| crystal | symmetry | case | experimental value | theory | remark | result |
|---|---|---|---|---|---|---|
| rhombohedral ordered CdS0.8Se0.2 | R3m, no. 160 | at 8 GPa | - | LAK | - | theoretical lowest direct bandgap 1.790 eV |
| tetragonal SrPdRhGe2 | I-4m2, no. 119 | on the lattice of CaPdRhGe2 | - | LDA (VWN) | - | theoretical energy gap 0.00 eV |
| tetragonal NiAu4Cu | P4/mmm, no. 123 | - | - | EAM (force field) | - | lowest optical phonon frequency at Γ (imaginary shown as negative) 50.44 cm^-1 |
| trigonal PtPbBiO6 | P312, no. 149 | - | - | HSE03 | - | C33 105.0 GPa; C44 53.46 GPa; Hill-averaged Poisson ratio 0.291; longitudinal sound velocity vl (polycrystalline) 4.332 km/s; S-wave velocity of the polycrystalline material 2.350 km/s; elastic Debye temperature θD 325.9 K |
| Ba2ZnSbO6 | Fm-3m | - | - | vdW-DF2 | - | lowest optical phonon frequency at Γ (imaginary shown as negative) 93.76 cm^-1 |
| tetragonal LaPtIn3 | I4mm, no. 107 | - | - | HISS | - | density of electronic states g(E) within roughly 0.2 eV on either side of the Fermi level 0.380 states/eV per atom |
| orthorhombic CN | Pnnm, no. 58 | +2.4% biaxial strain in the (010) plane, other dimensions held | - | WC | doubtful: the cell may not be fully relaxed | theoretical lowest direct bandgap 4.068 eV |
| ScAuGe | P63mc | +1% uniaxial strain along [11-20] | unstrained ScAuGe (P63mc): volume = 18.34 Å³/atom (diffraction) | HSE06 | - | volume per atom 18.7 Å³/atom |